CaOsO$_{2}$Se [P4/mmm]
functional: SevenNet-0 (machine-learned potential)
G$_{VRH}$: 21.19 GPa
modulus of elasticity (Hill average): 60.24 GPa
single-crystal elastic constant C11: 247.2 GPa
single-crystal elastic constant C12: 217.7 GPa
single-crystal elastic constant C13: 66.03 GPa
single-crystal elastic constant C33: 123.8 GPa

LiH [Fm-3m], biaxially strained by -2% in the (001) plane
functional: GGA-PBEsol
theoretical density: 0.873 g/cm³
average nearest-neighbor distance: 1.947 Å
shortest Li–neighbor distance in the first coordination shell: 1.947 Å
maximum distance from Li to its first-shell neighbors: 1.995 Å
ε$_{⊥}$ (normal to the (001) plane): 0.439 %
measured: unstrained LiH (Fm-3m): density = 0.78 g/cm³ (relative density)

CdZnSSe [P3m1], +0.5% biaxial strain in the (0001) plane
functional: PET-OMat-S (machine-learned potential)
V/N: 25.0 Å^3/atom

ordered Sc$_{0.5}$In$_{0.5}$N [R-3m], pressure: 8 GPa
functional: GGA-PBEsol
calculated energy band gap: 1.83 eV

Rb$_{2}$Te [P6$_{3}$/mmc], pressure: 3 GPa
functional: DFT-LDA
hole eff. mass (directional harmonic avg.): 0.373 m0

HfNbGe$_{4}$ [F222], biaxially strained by +3% in the (001) plane
functional: GGA-PBE
electronic DOS in a window of about ±0.2 eV centered on the Fermi energy: 0.332 states/eV per atom
energy difference ΔE with respect to the unstrained lattice: 19.63 meV per atom
average in-plane stress (σ$_{xx}$ + σ$_{yy}$)/2 (tensile > 0): 6.071 GPa

Cd2As3I [C2/c]
functional: HSE06@PBE
calculated smallest valence-to-conduction band gap at the same k-point: 1.640 eV

HfCl$_{4}$ [P2/c]
functional: GLLB-SC
remark: doubtful
hole eff. mass (directional harmonic avg.): 1.794 m0

cubic BaTiO$_{3}$, +1.2% shear deformation between [001] and [110]
functional: GGA-PBE
energy difference ΔE with respect to the unstrained lattice: 0.684 meV per atom
shear stress component: 1.424 GPa

Mg$_{2}$ZnO$_{3}$ [P-3m1]
functional: GLLB-SC
conduction-band effective mass: 0.39 m0

ordered Ge$_{0.125}$Si$_{0.875}$C [P3m1], -1% uniaxial strain parallel to [0001]
functional: PET-OMAD-S+D3(BJ) (machine-learned potential)
energy difference ΔE with respect to the unstrained lattice: 1.666 meV per atom
longitudinal stress in uniaxial tension (+) or compression (−): -5.204 GPa

ordered Ti$_{0.5}$Zr$_{0.5}$Mo$_{2}$ [F-43m], pressure: 10 GPa
functional: GGA-PBEsol
electronic DOS in a window of about ±0.2 eV centered on the Fermi energy: 0.564 states/eV per atom

FePtB2 [Imma]
functional: GGA-PBEsol
magnetic moment: 0.17 μ_B/atom

ordered In$_{0.75}$Ga$_{0.25}$N [Cm], (100) in-plane biaxial strain of +2.4%, no out-of-plane cell relaxation
functional: GFN1-xTB (tight binding)
energy difference ΔE with respect to the unstrained lattice: 10.28 meV per atom
average in-plane stress (σ$_{xx}$ + σ$_{yy}$)/2 (tensile > 0): 4.025 GPa

Si$_{2}$CGe [P3m1], pressure: 2 GPa
functional: GGA-PBEsol
V/N: 14.7 Å^3/atom

Fe$_{6}$PtNi [P4/mmm], biaxially strained by +2% in the (001) plane
functional: TPSS
magnetic moment: 2.16 μ_B/atom

NiRu$_{2}$Co [P-6m2]
functional: MACE-MPA-0 (machine-learned potential)
B$_{0}$: 251 GPa

Sb3Ga2PAs4 [R3m]
functional: PET-OMat-S (machine-learned potential)
remark: doubtful: the cells may differ in a second way, such as a distortion that only some of them made, so their differences needn't come from the stated change
B$_{0}$: 44 GPa

Na2CuClBr2 [P3m1]
functional: rSCAN
remark: doubtful: it includes the strain energy of another functional's geometry
formation enthalpy: -1.37 eV/atom

fluorite-type PtGa$_{2}$ [Fm-3m], in the unit cell of PtAl$_{2}$
functional: GGA-PBEsol
electronic DOS in a window of about ±0.2 eV centered on the Fermi energy: 0.375 states/eV per atom
average v$_{F}$: 10.71 10⁵ m/s

LiCuVO$_{4}$ [Imma]
functional: r²SCAN
magnetic moment: 0.14 μ_B/atom
measured: saturation moment per atom = 0.1643 μB (single crystal, in a saturating field, along c, 1.3 K, pulsed-field magnetisation)

MgCd$_{2}$ZnS$_{4}$ [P3m1], biaxially strained by +0.5% in the (0001) plane
functional: GGA-PBEsol
ε$_{⊥}$ (normal to the (0001) plane): -0.402 %

BaAl$_{4}$ [I4/mmm]
functional: DFT-LDA
min. optical phonon freq. at Γ (imag. as negative): 79.24 cm-1

TiGe$_{2}$ [Immm]
functional: GGA-PBEsol
V/N: 15.7 Å^3/atom
measured: TiGe2 (Fddd): volume = 15.97 Å³/atom (diffraction)